First-principles data

compound, space group, case, measured, theory, remark, result
S3 Se5 Sn4, "Cm, monoclinic", +1% biaxial strain in the (010) plane, -, r²SCAN, -, elastic strain energy 1.212 meV per atom; average of the two in-plane principal stresses (tension taken as positive) 0.820 GPa
Ba1 O6 Sr1 Ti1 Zr1, "Pmm2, orthorhombic", -0.75% uniaxial strain along [001], -, PBE, -, electron effective mass 0.66 m₀
Ga3 N8 Nb3, "Pm, monoclinic", -, -, HSE06@PBE, -, theoretical smallest direct gap 3.334 eV
Cd1 Hg1 Te3 Zn1, "P3m1, trigonal", -, -, Stillinger-Weber (force field), -, volume per atom 31.8 Å3/atom
B1 calcia, -, -, volume 13.91 Å³/atom (diffraction), LDA, -, volume per atom 13.1 Å3/atom
Al2 Ga1 Sb3, "P3m1, trigonal", +0.8% biaxial strain in the (10-10) plane, -, HSE03, -, theoretical smallest direct gap 1.028 eV
LaSc, P4/mmm, +2% biaxial strain in the (001) plane, -, PBEsol, -, minimum optical phonon frequency ω_min at the Γ point (imaginary modes negative) 160.8 cm^-1
Ge1 N4 Si2, "Pm, monoclinic", -, -, HSE06@PBE, -, theoretical smallest direct gap 5.470 eV
Ba1 Cr1 O2, "P4/mmm, tetragonal", -, -, PBEsol, -, magnetic moment 0.00 Bohr magnetons per atom
In3GaAs4, P3m1, -, -, PBEsol, -, bulk modulus B 58 GPa
As2 Pb1 S4, "Pnma, orthorhombic", at 1.5 GPa, "As2 Pb1 S4 (Pnma): a = 7.89, b = 4.19, c = 19.62 Å (diffraction, on the paper's own axes); As2 Pb1 S4 (sartorite, P21/c) at ambient pressure: density 5.05 g/cm³ (calculated from X-ray cell)", PBE, -, unit cell dimension a 9.129 angstrom; unit-cell parameter b 3.735 angstrom; unit-cell edge length c 18.22 angstrom; ρ 5.189 g/cm³; avg. NN distance rNN 2.435 angstrom; smallest first-neighbour distance of arsenic 2.285 angstrom
delta-niobium mononitride, -, -, -, PBE, without LO-TO splitting, maximum zone-center phonon frequency (no LO-TO splitting) 378 cm^-1
Li2Ga, P63/mmc, -, Li2Ga (Cmcm): formation enthalpy -73.8 kJ/mol (by direct reaction calorimetry), revPBE, -, formation enthalpy -0.19 eV/atom
TiSiC2, P63mc, -3% uniaxial strain along [1-100], -, GLLB-SC, -, electron effective mass 0.51 m₀
Au1 Se1 Te1 Tl1, "P3m1, trigonal", at 2 GPa, -, WC, -, volume per atom 29.5 Å3/atom
C4 Nb3 Ta1, "C2/m, monoclinic", on the lattice of TaNb3N4, -, r²SCAN, -, N(E) within ~0.2 eV of EF 0.330 states/eV per atom
Se1 Te1 Zn2, "R3m, rhombohedral", -, -, Stillinger-Weber (force field), -, volume per atom 25.6 Å3/atom
K2HfMoO6, P4/mmm, -, -, PET-OMat-S (machine-learned potential), -, C44 78.90 GPa; ν_VRH 0.224; aggregate compressional wave velocity VP 7.075 km s⁻¹; transverse acoustic velocity vT in polycrystalline form 4.220 km s⁻¹; Debye temperature from elastic constants 585.6 K
NaAlOSe, Pmm2, -, -, PBE+D3(BJ), -, ρ 3.147 g/cm³; avg. NN distance rNN 2.140 angstrom; unit cell dimension a 3.037 angstrom; unit-cell parameter b 3.838 angstrom; unit-cell edge length c 6.560 angstrom; mean Na-site bond distance (CN = 4) 2.640 angstrom
Hf3 N4 O6 Zr3, "Cm, monoclinic", +2.25% shear strain between [001] and [100], -, PBEsol, -, elastic strain energy 1.882 meV per atom; shearing stress 1.929 GPa
Al2 In1 N6 Sc3, "C2/m, monoclinic", +3% biaxial strain in the (001) plane, -, SevenNet-0 (machine-learned potential), -, volume per atom 11.3 Å3/atom
S2 Se2 Sn1 W1, "P3m1, trigonal", -, -, r²SCAN, -, electronic DOS g(EF) 0.206 states/eV per atom
Li1 Na1 O6 Ta2, "Pmm2, orthorhombic", -, -, PBEsol, -, formation enthalpy -2.70 eV/atom
layered LiNiO2, R-3m, "+1.5% biaxial strain in the (0001) plane, other dimensions held", -, PBE, -, magnetic moment 0.25 Bohr magnetons per atom
Cl2 Li5 N1, "R-3m, rhombohedral", -, -, r²SCAN, -, εs 9.7
Li16 N8 O1 Sb2, "R-3, rhombohedral", at 6 GPa, -, PBE, -, volume per atom 9.2 Å3/atom
Sn2SiGeO8, Pmmm, -, -, rigid-ion Morse (force field), -, Hill shear modulus 124.6 GPa; E_VRH 318.8 GPa; ω_max(Γ) of the simulation cell 978.4 cm^-1; ΔE vs. Imm2 order 12.39 meV per atom; ν_VRH 0.280; aggregate compressional wave velocity VP 8.116 km s⁻¹
orthorhombic platinum monogermanide, -, -, -, PBEsol, -, N(E) within ~0.4 eV of EF 0.288 states/eV per atom
Hf1 S8 Sn3, "P2/m, monoclinic", "+1% biaxial strain in the (001) plane, other dimensions held", -, HSE06@PBE, -, theoretical electronic band gap 0.90 eV
MoRu3, Imm2, -, -, PBEsol, -, longest Ru bond length in the first coordination shell 2.728 angstrom
Hf1 Pt1 S4, "P2/m, monoclinic", -0.8% biaxial strain in the (001) plane, -, PBEsol, -, theoretical electronic band gap 0.57 eV
Pd2PSb2Br, P21, -, -, PBEsol, -, volume per atom 20.6 Å3/atom